Calculated properties

La4GeP2Se [P-1, triclinic] was studied in PET-OMat-S (machine-learned potential), where its enthalpy of formation equals -1.52 eV atom⁻¹.

YMn3Ga9 [C2/m, monoclinic] was studied in HSE06, where its electronic DOS in a window of about ±0.4 eV centered on the Fermi energy equals 0.307 states/eV per atom, its electron spin polarization in an energy window around EF equals -23.25 % and its highest spin moment of any atom equals 3.529 μ_B.

C15 TaV2 was studied in LDA, where its electronic DOS in a window of about ±0.2 eV centered on the Fermi energy equals 1.533 states/eV per atom.

Ba2Bi2O5 [P2_1/c, monoclinic] (under an applied pressure of 3 GPa) was studied in PBEsol, where its hole conductivity effective mass (directional harmonic mean) equals 1.341 mₑ.

Within PBEsol+SOC, PuSb [Pm-3m] is found to have an electronic DOS in a window of about ±0.2 eV centered on the Fermi energy of 2.837 states/eV per atom, a highest spin moment of any atom of 4.835 μ_B and a maximum absolute site-resolved orbital moment m_orb of 2.564 μ_B. In experiments on PuSb (Fm-3m), the ordered moment is 0.63 μB (for Pu).

Within rev-vdW-DF2, WMo3S7Te [Pm, monoclinic] is found to have a cell volume per atom of 18.9 Å3/atom.

Y3ZnGa2 [I4/mmm, tetragonal] was studied in vdW-DF-cx, where its electronic DOS in a window of about ±0.4 eV centered on the Fermi energy equals 0.605 states/eV per atom.

Ag2VPO6 [C2/m] (-1% biaxial strain in the (100) plane) was studied in r2SCAN (remark: doubtful), where its hole conductivity effective mass (directional harmonic mean) equals 3.768 mₑ.

Within PBEsol, Ba2Pt2Pd2Sb3 [I-4m2, tetragonal] is found to have an electronic DOS in a window of about ±0.2 eV centered on the Fermi energy of 0.447 states/eV per atom, a shear modulus (VRH average) of 30.65 GPa, a modulus of elasticity (Hill average) of 82.17 GPa, an elastic constant C11 of 125.0 GPa, an elastic constant C12 of 51.89 GPa and an elastic constant C13 of 71.53 GPa.

Within PET-OMat-S+D3(BJ) (machine-learned potential), C6H12 [P21/c] is found to have a cell volume per atom of 7.6 Å3/atom. Experiment gives it a volume of 8.02 Å³/atom (110 K, diffraction).

In2GaBAs4 [I-42m, tetragonal] was studied in MACE-MPA-0 (machine-learned potential) (remark: without LO-TO splitting), where its highest optical phonon frequency at Γ equals 387 cm^-1.

tetragonal indium(II) telluride (ε_biax = -2.4% in the (100) plane) was studied in r2SCAN+SOC, where its cell volume per atom equals 32.4 Å3/atom. When unstrained InTe (Fm-3m) is measured, the volume is 29.22 Å³/atom (diffraction).

Within PBEsol, Hf3Ta2Co2 [C2/m, monoclinic] is found to have a cell volume per atom of 17.0 Å3/atom.

Within r2SCAN, Y2Nb3VGe4 [C222, orthorhombic] is found to have an electronic DOS in a window of about ±0.2 eV centered on the Fermi energy of 0.346 states/eV per atom.

Bi2InS4I [C2/m, monoclinic] (+3% biaxial strain parallel to (001), zero out-of-plane strain) was studied in HSE06, where its theoretical band gap equals 1.82 eV.

GePtS2Te2 [P-3m1, trigonal] was studied in HSE06, where its electronic DOS in a window of about ±0.2 eV centered on the Fermi energy equals 0.414 states/eV per atom.

RuZrWN2 [R3m, rhombohedral] was studied in r2SCAN, where its enthalpy of formation equals -0.55 eV atom⁻¹.

NbV2C [Cmcm] was studied in SCAN (remark: doubtful: it includes the strain energy of another functional's geometry), where its enthalpy of formation equals -0.43 eV atom⁻¹.

Within GW (G₀W₀@r2SCAN), Pb3CdS2Se2 [R3m] (-2.25% biaxial strain in the (11-20) plane) is found to have a theoretical smallest valence-to-conduction band gap at the same k-point of 0.960 eV.

Mg3Hg2ZnTe6 [Cm] was studied in MACE-MPA-0 (machine-learned potential), where its lowest ω_opt(Γ) (< 0 if imaginary) equals 23.58 cm^-1.

BaLuMn2O6 [P4/mmm, tetragonal] was studied in OFR2, where its electronic DOS in a window of about ±0.2 eV centered on the Fermi energy equals 0.114 states/eV per atom, its electron spin polarization in an energy window around EF equals 96.50 % and its highest spin moment of any atom equals 3.190 μ_B.

Within r2SCAN, TiRh3 [Pm-3m, cubic] (ε_biax = +2.4% in the (110) plane) (remark: doubtful: the k-mesh, or the interpolation on it, may be too coarse) is found to have an electronic DOS in a window of about ±0.2 eV centered on the Fermi energy of 0.926 states/eV per atom.

CaLaFe4Ge4 [P4/mmm] was studied in r2SCAN, where its electronic DOS in a window of about ±0.2 eV centered on the Fermi energy equals 0.627 states/eV per atom, its electron spin polarization in an energy window around EF equals -27.05 %, its shear modulus (VRH average) equals 46.54 GPa, its modulus of elasticity (Hill average) equals 119.4 GPa, its elastic constant C11 equals 144.4 GPa and its elastic constant C12 equals 63.47 GPa.

NiV2Se6 [C2/m, monoclinic] (keeping the NiNb2Se6 lattice) was studied in rVV10, where its electronic DOS in a window of about ±0.2 eV centered on the Fermi energy equals 0.332 states/eV per atom.